According to DFT-PBEsol, HfZrAsP (112̄0) (space group No. 160) (5.5 Å thin film) has a calculated band gap of 0.0 eV.

At the HSE12 level, SrMg₂F₆ (space group No. 162) shows a calculated band gap of 10.0 eV.

According to PBEsol+DMFT, MnRuCoSi (110) (space group No. 216) (4.0 Å thin film) has a maximum dynamically screened moment of a d shell in the paramagnetic state of 3.525 Bohr magnetons and a maximum short-time (τ = 0) d-shell moment of 3.695 Bohr magnetons.

At the DFT-HSE06 level, InS (space group No. 58) shows a calculated widest band gap in the vicinity of the Fermi level of 2.207 eV and a calculated gap between the highest occupied and lowest unoccupied levels of 2.207 eV. In the lab, it shows a band gap of 1.9 eV (orthorhombic).

At the M06 level, neutral P on the Al site (next to 3 As and 1 P) in Al₆PAs₅ (space group No. 21) (simulation box of 48 atoms) shows a calculated gap between the highest occupied and lowest unoccupied levels of 1.582 eV.

According to r2SCAN+D3(BJ), the (100) surface of AcZnPO (space group P4/nmm) (14.3 Å film) has a CBM depth below vacuum of 2.6 eV.

At the DFT-r2SCAN level, SrN₆ (010) (space group No. 70) (8.6 Å thin film) shows a surface energy γ of 0.4 J/m2.

According to PET-OMAD-S (machine-learned potential), TaWAu (space group No. 129) has a bulk modulus K of 235 GPa.

According to r2SCAN+SOC, the (100) surface of Pd8SbP2 (space group C2/m) (7.1 Å film) has a DOS near EF (about ±0.2 eV) of 0.486 states/eV per atom.

According to DFT-HSE06, Fe at the Li position (site 1 of 2) in Föppl-structure LiO (on 1 of 36 sublattice sites) has a calculated widest band gap in the vicinity of the Fermi level of 1.589 eV, a calculated gap between the highest occupied and lowest unoccupied levels of 0.534 eV, a M_tot per cell of 1 Bohr magnetons and a largest single-site spin moment (m_max) of 0.637 Bohr magnetons. Experimentally, undoped LiO (P63/mmc) has an optical gap of 3.0 eV (powder, 295 K, UV/Vis diffuse reflectance).

According to PET-OMat-S (machine-learned potential), Sc₄CSe₃ (space group No. 139) has an elastic stiffness coefficient c44 of 38.02 GPa, a maximum phonon frequency at Γ (simulation cell) of 548.1 1/cm, a ν_VRH of 0.248, a longitudinal wave velocity of the polycrystalline aggregate of 5.668 km s⁻¹, a polycrystalline transverse sound velocity of 3.282 km s⁻¹ and a Debye temperature (elastic) of 406.5 K.

According to DFT-HSE06, Bi at the Te position (site 1 of 3) in Sr₆SeTe₅ (space group No. 12) (on 1 of 15 sublattice sites) (remark: doubtful: it includes the strain energy of another functional's geometry) has a ΔE_sub of 2.9 eV.

According to DFT-HSE06, La₃Ag₄Sn₂Ge₂ (space group No. 12) has a DOS near EF (about ±0.4 eV) of 0.228 states/eV per atom.

According to DFT-r2SCAN, WPt₅Zn₄ (101) (space group No. 123) (5.5 Å thin film) has a DOS near EF (about ±0.2 eV) of 0.398 states/eV per atom.

At the DFT-PBEsol level, Br at the Cl position in Cs₂TiF₄Cl₂ (space group No. 12) (on 1 of 8 sublattice sites) shows a calculated widest band gap in the vicinity of the Fermi level of 3.039 eV and a calculated gap between the highest occupied and lowest unoccupied levels of 3.039 eV.

According to DFT-PBEsol, ZrW₂MoN₂ (space group No. 99) has a DOS near EF (about ±0.2 eV) of 0.666 states/eV per atom.